1. Co2LaGe2 [I4/mmm, tetragonal]: DFT (r2SCAN) density of states within about 0.2 eV of the Fermi energy 0.704 states/eV per atom
2. CuAu2FrTe2 [C2/m, monoclinic]: r²SCAN+D3(BJ) average electron effective mass 0.25 m_e
3. δ′-Ti2N [I41/amd], -2% biaxial strain in the (100) plane: DFT (r2SCAN) cell length c 8.676 Å, mass density 4.965 g/cm³, mean distance to the closest neighbouring atom 2.027 Å, minimum first-shell coordination distance d_min of N 2.026 Å, longest center-to-vertex distance in the N coordination polyhedron 2.096 Å, (100) out-of-plane strain 1.300 % [observed: unstrained Ti2N (P42/mnm): density 4.91 g/cm³ (X-ray density); unstrained Ti2N (α, tetragonal, I41/amd): a = 4.14, c = 8.805 Å]
4. Pt3GeSe4Te4 [Cm, monoclinic]: DFT (LDA) (remark: doubtful: it includes the strain energy of another functional's geometry) energy of mixing ΔE_mix (reference states: PtSeTe and GeSeTe, both in space group P21/m) -22.49 meV/atom
5. CdTlIr4Sr4Si2 [I4mm, tetragonal]: PET-OMat-S (machine-learned potential) ΔHf -0.43 eV/atom
6. WTe2 [R3m, rhombohedral]: hybrid DFT (HSE06) computed band-gap energy 1.38 eV [observed: WTe2 (1T' monolayer, Pmn21): band gap 0.06 eV (monolayer, film, doped, ARPES)]
7. CuCoHf2Ge2 [P3m1, trigonal]: r²SCAN+rVV10 computed band-gap energy 0.00 eV
8. RuCuAl6 [Cmmm]: PET-OMAD-S (machine-learned potential) mean atomic volume 14.8 Å³/atom